Computed values

Ca₂OSe (space group R3̄m) / r2SCAN / calculated bandgap 2.1 eV
Ba2CoAs2 (space group Ibam) / r2SCAN / calculated bandgap 0.8 eV
Be(NO₃)₂ (space group I4̄2d) / HSE06 / calculated bandgap 5.9 eV
Sb₂Se₂S (space group R3̄m) / HSE06 / calculated bandgap 0.3 eV [expt.: Sb2Se2S (alloy, Pnma): band gap = 1.25 eV (nanostructure, optical absorption)]
YbHgCl2 (space group P-3m1), start: HSE06 / GW (G₀W₀@HSE06) / calculated bandgap 2.7 eV
Mg₄BAsSe₄ (space group P6₃mc) / r²SCAN+rVV10 / calculated bandgap 0.5 eV
MoCo₃Ni₃ intermetallic (space group R3) / r2SCAN / calculated bandgap 0.0 eV
Ca₄Nd₄Cu₃Al₂O₁₆ (space group Cmcm) / r2SCAN (remark: 4f levels left out) / calculated bandgap 0.3 eV
ordered Sn₀.₃₇₅Ge₀.₆₂₅ (space group P3̄) / r2SCAN / calculated bandgap 0.0 eV
Co₂Ni₃In intermetallic (space group R3m) / r2SCAN / calculated bandgap 0.0 eV
Ni3Mo8N12 (space group P312) / r2SCAN / calculated bandgap 0.0 eV
Sr₄Ca₄Ti₃Ge₅O₂₄ (space group P1) / r2SCAN / calculated bandgap 3.2 eV
BaCo2GeO6 (space group Pbcm) / r²SCAN+U / calculated bandgap 3.0 eV
barium copper oxide (BaCu₃O₄) (space group P4/mmm) / HSE06 / calculated bandgap 1.7 eV
lanthanum gallium phosphide (La₂GaP) (space group Cmcm) / r²SCANh / calculated bandgap 0.0 eV
sodium lanthanum bismuth selenide (Na₃LaBi₂Se₆) (space group C2/m) / HSE06 / calculated bandgap 2.6 eV